With PET-OMat-S (machine-learned potential), we obtain for Se5Ti3 [C2/c] (+2.4% [010] uniaxial strain) a mean atomic volume of 21 Å³ per atom. With SevenNet-l3i5 (machine-learned potential), we obtain for PbSnTe2 [P4/mmm] a mean atomic volume of 34 Å³ per atom. With DFT-r2SCAN, we obtain for B2Nb3 [P4/mbm] (+2% [110] uniaxial strain) a mean atomic volume of 13 Å³ per atom. Calculations on Ti2GaC MAX phase [P63/mmc] (-1.2% uniaxial strain along [0001]) with DFT-r2SCAN yield a mean atomic volume of 14 Å³ per atom. With MACE-MPA-0 (machine-learned potential), we obtain for Al4Pd5Y [P4/mmm] (+1.5% [100] uniaxial strain) a mean atomic volume of 16 Å³ per atom. With mBEEF, we obtain for F8SrY2 [P4/mmm] a mean atomic volume of 16 Å³ per atom. With PET-OMat-S (machine-learned potential), we obtain for GaNiPdTi [F-43m] a mean atomic volume of 14 Å³ per atom. Calculations on SrLi2SiTe4 [I-42m] with PET-OMAD-S (machine-learned potential) yield a mean atomic volume of 29 Å³ per atom. Calculations on Hf3S2Te4 [P3m1] with r²SCAN+D3(BJ) yield a mean atomic volume of 28 Å³ per atom. Calculations on D022 VAl3 [I4/mmm] with DFT-r2SCAN yield a mean atomic volume of 14 Å³ per atom. When unstrained Au3Mg (Cmcm) is measured, the volume is 16.92 Å³/atom (diffraction). Calculations on Au3Mg [I4/mmm] (+2% uniaxial strain along [001]) with MACE-MPA-0 (machine-learned potential) yield a mean atomic volume of 18 Å³ per atom. With DFT-PBEsol, we obtain for F6K2LaNa [I4/m] a mean atomic volume of 18 Å³ per atom. Calculations on Fe7Pt [I4/mmm] with DFT (LDA) yield a mean atomic volume of 11 Å³ per atom. Calculations on GaNi5P [P4/mmm] (+1% (100) biaxial strain) with PET-OMAD-S (machine-learned potential) yield a mean atomic volume of 11 Å³ per atom. Calculations on C3NbTi2W [Cm] (+1.2% (001) biaxial strain) with PET-MAD-S 1.6 (machine-learned potential) yield a mean atomic volume of 12 Å³ per atom. Calculations on RbSc5Te8 [C2/m] (+1% [100] uniaxial strain) with DFT-PBEsol yield a mean atomic volume of 31 Å³ per atom.